Calculated properties

| crystal | symmetry | observed | theory | remark | result |
|---|---|---|---|---|---|
| rhombohedral AgTaO3 | R3c | - | AM05 | - | calculated band gap 1.80 eV |
| hexagonal CeNi2Al3 | P6/mmm | - | RPBE | - | average volume per atom 16.7 Å³ per atom |
| calcite-type MgCO3 | - | formation enthalpy -266 kcal/mol (298 K) | PET-MAD (a learned potential that was trained on r2SCAN), at its own relaxed structure and not DFT's | - | formation enthalpy -2.21 eV per atom |
| brannerite-type MgV2O6 | C2/m | volume 11.28 Å³/atom (diffraction) | PBEsol | - | average volume per atom 11.0 Å³ per atom |
| orthorhombic Cs2Hg3S4 | Ibam | a = 6.278, b = 11.601, c = 14.431 Å (293 K, diffraction, on the paper's own axes) | vdW-DF3-opt2 | - | a 6.269 Å; unit cell dimension b 11.723 Å; lattice constant c 14.292 Å |
| cubic Y3Sc2Al3O12 | Ia-3d | - | LDA | - | formation enthalpy -3.77 eV per atom |
| RuGa2 | Fddd | formation enthalpy -123 kJ/mol (give or take 0.017, by direct synthesis calorimetry) | B3LYP | - | formation enthalpy -0.42 eV per atom |
| L12 YbIn3 | - | - | HSE06+D3 | - | formation enthalpy -0.46 eV per atom |
| rock-salt AgBr | Fm-3m | bulk modulus 40.5 GPa (rock salt, single crystal, 300 K, adiabatic, from single-crystal elastic constants, ultrasonic pulse) | PET-OMAD, Reuss's bound at 300 K, on a structure that the potential relaxed and DFT didn't | - | bulk modulus B 44 GPa |
| perovskite KZnF3 | Pm-3m | C44 38.1 GPa | B3LYP | - | elastic stiffness c33 124 GPa; elastic stiffness c44 34.8 GPa; elastic stiffness c66 34.8 GPa |
| CsCl-type RuAl | - | - | BLYP | - | magnetization M 0.00 Bohr magnetons per atom |
| demicheleite-(Cl) (BiSCl) | - | volume 25.33 Å³/atom (diffraction) | vdW-DF-cx | - | average volume per atom 25.2 Å³ per atom |
| CsCl-type TlI | Pm-3m | TlI (Cmcm): band gap 2.87 eV (single crystal, 2 K, polarised reflectance) | LAK | - | calculated smallest direct band-gap energy E_g,dir 2.74 eV |
| tetragonal SrMoO4 | - | static permittivity 9.49 (ceramic, microwave frequency) | RPBE | - | low-frequency dielectric constant 11.7 |
| In4Se3 | Pnnm | band gap 0.65 eV | PBE+D3 | - | calculated smallest direct band-gap energy E_g,dir 0.07 eV |
| cubic KF | Fm-3m | refractive index 1.38 (cubic, single crystal, at 300 nm, 298 K) | r²SCAN | of the electrons alone, at long wavelengths | index of refraction (n) 1.39; birefringence δ 0.000 |